First-principles data

Crystal & Space group & Functional & Result & lab value \\
\hline
Nd$_2$MnTe$_7$ & Cmcm & r2SCAN+rVV10 & V/N 31.5 Å^3/atom & - \\
CsZnVO4·H2O & P1 & r²SCAN & modulus of rigidity 21 GPa; Young's modulus 55 GPa & - \\
BiNbO4 & C2/c & HSE06 & calculated minimum direct band gap 3.76 eV & BiNbO4 (P-1): optical gap 3.36 eV (at an unstated temperature, by diffuse reflectance, on a polycrystal) \\
SrMg$_2$Ag$_4$ & I4/mmm & r²SCAN & calculated density 6.33 g/cm3; energy relative to competing phases 17 meV atom⁻¹; cohesive energy 2.61 eV atom⁻¹; total DOS at the Fermi energy 0.38 per eV per atom & - \\